{"compound": "SnCoPF", "space_group": "P4/mmm, #123", "method": "PBEsol", "formation energy [eV per atom]": -0.3}
{"compound": "RbLaS2", "space_group": "R-3m", "system": "-1.2% biaxial strain in the (10-10) plane", "method": "r2SCAN", "remark": "without LO-TO splitting", "highest zone-center phonon [cm⁻¹]": 246}
{"compound": "Mn3AlC", "space_group": "Pm-3m, #221", "system": "pressure: 2.5 GPa", "method": "PBEsol", "density of states within about 0.2 eV of the Fermi level [states/eV per atom]": 0.743, "spin polarisation near the Fermi level [%]": -40.41, "largest spin moment on one atom [μB]": 1.238, "expt.": "Mn3AlC (perovskite type, Pm-3m) at ambient pressure: ordered moment = 1.25 μB (for Mn)"}
{"compound": "MgCr2O4", "space_group": "Fd-3m", "system": "at 5 GPa", "method": "HSE06", "magnetic moment [μB per atom]": 0.9}
{"compound": "VSeTe", "space_group": "P-3m1, #164", "method": "TPSS", "remark": "doubtful: it includes the strain energy of another functional's geometry", "formation energy [eV per atom]": -0.5}
{"compound": "ZrSn3Se8", "space_group": "P-3m1, #164", "system": "-1.5% uniaxial strain parallel to [1-100]", "method": "SevenNet-l3i5+D3(BJ) (machine-learned potential)", "volume [Å³ per atom]": 26}
{"compound": "SnSi3C2Ge2", "space_group": "Cm, #8", "system": "+2% uniaxial strain parallel to [100]", "method": "PBE", "longest distance from Si to its first shell of neighbours [Å]": 2.078, "mean transverse strain [%]": -0.335}
{"compound": "B2 CoFe", "space_group": "Pm-3m, #221", "method": "RPBE", "volume [Å³ per atom]": 12, "expt.": "volume = 11.66 Å³/atom (diffraction)"}